When GeAl2S4 [C2/m] is calculated with HSE06, the calculated Eg^dir is 2.068 eV. When K3Na2Br5 [I4/mmm] is calculated with HSEsol, the calculated Eg^dir is 5.152 eV. When SbAlBr6 [C2/m] is calculated with HSE06+D3, the calculated Eg^dir is 3.739 eV. When InCu3PbS4 [Ama2] (in the BaCu3InS4 lattice) is calculated with r2SCANh, the calculated Eg^dir is 1.644 eV and the median energy of optical transitions is 4.919 eV. We ran GW (G0W0@r2SCAN) on CsK2Au3C6 [C2/m] and found that its calculated Eg^dir is 3.889 eV. When Ag2ZrSe3 [Cmc21] is calculated with TASK, the calculated Eg^dir is 1.259 eV. When AuCs2H5 [I4mm] is calculated with HSE03, the calculated Eg^dir is 2.135 eV and the mh* (harmonic average over directions) is 1.475 m_0. We ran PBE0@PBE on HgCd2S2Se [Imm2] and found that its calculated Eg^dir is 1.819 eV. When YKCs2Br6 [Fm-3m] (+3.6% biaxial strain in (001), no Poisson relaxation) is calculated with r2SCAN-L, the calculated Eg^dir is 4.553 eV. When As2S2Se [R-3m] (+1.5% biaxial strain in (0001), no Poisson relaxation) is calculated with HSE06+D3, the calculated Eg^dir is 1.413 eV, the mh* (harmonic average over directions) is 0.651 m_0, the strain-induced change in total energy is 4.481 meV per atom and the average of the two in-plane principal stresses (tension taken as positive) is 2.224 GPa. When SnGa5La3O14 [P321] (-3% isotropic strain within the (0001) plane) is calculated with HSE06, the calculated Eg^dir is 5.378 eV, the strain-induced change in total energy is 18.24 meV per atom and the average of the two in-plane principal stresses (tension taken as positive) is -7.169 GPa. In the lab, unstrained SnGa5La3O14 (langasite family, P321) shows a band gap of 4.6 eV. We ran HSE06+D3(BJ) on C4H6Se [C2/c] and found that its calculated Eg^dir is 2.652 eV. When Sb7AlN4P4 [P3m1] is calculated with r2SCAN (remark: doubtful: the gap is so narrow that the bands may be crossed or inverted), the calculated Eg^dir is 0.332 eV. When B7N3Sb2As2 [P1] is calculated with r2SCAN, the calculated Eg^dir is 1.794 eV. We ran HSE06 on PbSbAsO6 [P312] (on the lattice of BaSbAsO6) and found that its calculated Eg^dir is 4.171 eV and its mh* (harmonic average over directions) is 0.640 m_0. We ran LDA on C6H8I2N2Ni [P2/c] and found that its calculated Eg^dir is 0.681 eV. When C6H8N2 [P21/c] is calculated with HSE06+D3(BJ), the calculated Eg^dir is 4.261 eV. When Ba4SrMgN2Bi2 [Cmmm] is calculated with r2SCAN (remark: doubtful: the gap is so narrow that the bands may be crossed or inverted), the calculated Eg^dir is 0.072 eV. We ran optB86b-vdW on GaSe2 [P1] (+2.4% uniaxial deformation along [100]) and found that its calculated Eg^dir is 0.634 eV. When NbHf2AlO8 [I-4m2] is calculated with DD-RSH-CAM, the calculated Eg^dir is 5.296 eV and the median energy of optical transitions is 11.32 eV. We ran DD-RSH-CAM on CdBaAsF [P4/nmm] (+0.75% uniaxial deformation along [001]) and found that its calculated Eg^dir is 1.943 eV. When Ga2B2P3Sb [R3m] (+1.5% isotropic strain within the (0001) plane) is calculated with TPSSh, the calculated Eg^dir is 1.062 eV. We ran TASK on ZnSnO3 [R-3c] and found that its calculated Eg^dir is 2.889 eV. Measurements on ZnSnO3 (R-3) find a band gap of 3.7 eV (powder, optical absorption). We ran PBEsol+D3(BJ) on Al2PAs [P-4m2] and found that its calculated Eg^dir is 1.327 eV.